DFT results

Q: What does vdW-DF3-opt1 give for Mg3VRh4 in R-3m (remark: doubtful: it includes the strain energy of another functional's geometry)?
A: The energy of formation is -0.51 eV per atom.

As measured, ScP (Fm-3m) has a formation enthalpy of -343 kJ/mol, or -1.78 eV/atom (298 K, Knudsen effusion at 1767-2209 K).
Task: estimate the SOGGA result for ScP in P-6m2.
Answer: energy of formation -1.19 eV per atom

Task: estimate the DFT-r2SCAN result for ScTaCoSi2 in C2/m.
Answer: energy of formation -0.70 eV per atom

Task: estimate the DFT-HSE06 result for ordered Ta0.25Nb1.75N in P3m1.
Answer: energy of formation -0.92 eV per atom

Task: estimate the DFT-r2SCAN result for Ti3Pt4 in I4/mmm.
Answer: energy of formation -0.90 eV per atom

Q: What does PET-OMAD-S (machine-learned potential) give for SrCu2S2 in I4/mmm?
A: The energy of formation is -0.97 eV per atom.

Q: What does DFT-r2SCAN give for PbTi4O9 in C2?
A: The energy of formation is -3.00 eV per atom.

Task: estimate the DFT-PBEsol result for Ti2MoC2 in P-6m2.
Answer: energy of formation -0.54 eV per atom

Q: What does rMS-RPBEl give for Sr2PtCd in R3m (remark: doubtful: it includes the strain energy of another functional's geometry)?
A: The energy of formation is -0.47 eV per atom.

Task: estimate the PET-OMAD-S (machine-learned potential) result for SnHg2Zn2S5 in C2221.
Answer: energy of formation -0.40 eV per atom

Task: estimate the LAK result for Ga6NP3As2 in Pm (remark: doubtful: it includes the strain energy of another functional's geometry).
Answer: energy of formation -0.42 eV per atom

Q: What does DFT (LDA) give for Re3Pt12Cu in P4/mmm (remark: doubtful: it includes the strain energy of another functional's geometry)?
A: The energy of formation is 0.02 eV per atom.

Q: What does DFT (LDA) give for CaPd2Sn2 in I4/mmm (remark: doubtful: it includes the strain energy of another functional's geometry)?
A: The energy of formation is -0.67 eV per atom.

Task: estimate the DFT-PBEsol result for Ti6Sc2N in P-3m1.
Answer: energy of formation -0.41 eV per atom

Q: What does r2SCAN+D3(BJ) give for SrBi2O4 in C2/m?
A: The energy of formation is -1.92 eV per atom.

In the lab, VB2 (P6/mmm) shows a formation enthalpy of -203.9 kJ/mol (hexagonal).
Task: estimate the RPA@PBEsol result for AlB2-type VB2 in P6/mmm (remark: doubtful: it includes the strain energy of another functional's geometry).
Answer: energy of formation -0.72 eV per atom